DFT results

Ti<sub>3</sub>TeS<sub>5</sub> in P3m1, no. 156 by derived from r2SCAN and from the RPA on formation and cohesion (on r2SCAN's orbitals) → random-phase approximation energy of formation relative to the DFT value 0.093 eV per atom
BaMg2Sb2 in P-3m1 by AFQMC on the volume (with the RPA's size correction) → AFQMC bulk modulus 41.4 GPa, AFQMC equilibrium volume 31.78 Å3/atom, AFQMC volume correction -2.4 %; vs experimental value: volume 31.92 Å³/atom (diffraction)
zinc rhodate spinel(100) surface by r2SCAN+rVV10 (remark: may be polar) → specific surface energy 2.17 J/m^2
Ta<sub>2</sub>Te in P4/nmm, no. 129 by rev-vdW-DF2 → atomic volume 21.6 Å3/atom
BaPtF<sub>6</sub> (barium hexafluoridoplatinate(IV)) in R-3, no. 148 by HSE06 hybrid DFT → calculated direct band gap 4.95 eV, calculated band gap in the presence of spin-orbit coupling 4.65 eV
HfWSi in Pnma, no. 62 by r2SCAN meta-GGA → net spin moment 0.00 Bohr magnetons per atom
Co<sub>2</sub>GaAl in Fm-3m, no. 225, double counting: fixed, bands: pbesol, kelvin: 600 by PBEsol+DMFT at 600 K with a fixed double counting, paramagnetic → DMFT bandgap E<sub>g</sub> in the PM phase 0.0 eV, DMFT quasiparticle mass enhancement m*/m<sub>b</sub> 1.48, coefficient of the T-linear electronic heat capacity per formula unit in DMFT 5.6 mJ/(mol K²), max. long-lived local moment m<sub>z</sub> (DMFT, PM phase) 0.19 μB, max. local √⟨m_z²⟩ (DMFT) 1.35 μB
ordered SnTe<sub>0.25</sub>S<sub>0.75</sub> in Pm, no. 6 by r2SCAN+rVV10 → formation enthalpy -0.43 eV per atom
CaP (calcium monophosphide) in P-62m, no. 189 by HSE06 hybrid DFT → calculated energy band gap 1.00 eV
Hf<sub>6</sub>NiBi<sub>2</sub> in P-62m, no. 189 by r2SCAN meta-GGA → mass density 13.39 g/cm3, ΔE vs. competing phases -56 meV atom⁻¹, atomisation energy per atom 5.57 eV per atom, electronic DOS g(E<sub>F</sub>) 0.56 per eV per atom
CaBeSi<sub>2</sub>As<sub>4</sub> in I-4, no. 82 by HSE06 hybrid DFT → calculated energy band gap 1.53 eV
Ti<sub>3</sub>ON in C2/m, no. 12 by r2SCAN meta-GGA → net spin moment 0.00 Bohr magnetons per atom
SnS<sub>2</sub> (stannic sulfide) in R-3m, no. 166 by AFQMC on cohesion (with the RPA's size correction) → auxiliary-field QMC cohesive energy E<sub>coh</sub> 3.656 eV per atom, relative correlation contribution to the cohesive energy 52 %; vs experimental value: SnS2 (P-3m1): cohesive energy 3.49 eV per atom (heats of formation)
NbCu2 in P6/mmm, (10-11) surface by r2SCAN meta-GGA → work function φ 4.38 eV
Ti2Mn4Al3 in P-3m1 by r2SCAN meta-GGA → r2SCAN saturation magnetization μ_0M_s 0.00 T
MnIrO<sub>4</sub>(010) surface in Cmmm, no. 65 by r2SCAN meta-GGA → specific surface energy 1.05 J/m^2
ThAl4C4 in I4/m by r2SCAN meta-GGA → net spin moment 0.00 Bohr magnetons per atom
ordered Zr<sub>0.25</sub>Ti<sub>0.75</sub>N in Cmmm, no. 65 by GGA-PBEsol → compression modulus 288 GPa
CoNb3S6 in P6322, bands: pbesol by PBEsol+Gutzwiller → Gutzwiller mass enhancement m*/m 1.16, Sommerfeld coefficient γ per formula unit in the Gutzwiller approximation 16.3 mJ/(mol K²), RMS local magnetic moment along one axis on the most magnetic site (Gutzwiller approximation) 1.65 μB
Ruddlesden-Popper Ca<sub>4</sub>Ti<sub>3</sub>O<sub>10</sub> by r2SCAN+U → atomic volume 11.7 Å3/atom
Fe<sub>9</sub>Pb<sub>2</sub>Ge<sub>7</sub> in P6/mmm, no. 191 by r2SCAN meta-GGA → r2SCAN saturation magnetization μ_0M_s 0.00 T
Sr<sub>6</sub>BiO<sub>8</sub> in Fm-3m, no. 225 by r2SCAN meta-GGA (remark: the magnetic order is undecided) → net spin moment 0.04 Bohr magnetons per atom
Pb<sub>7</sub>Bi<sub>4</sub>Se<sub>13</sub> in C2/m, no. 12 by HSE06 hybrid DFT → calculated energy band gap 0.95 eV; vs experimental value: band gap 0.29 eV (monoclinic)
Ti2As in I4/mmm by r2SCAN meta-GGA → G 65.6 GPa, Young's modulus E 171 GPa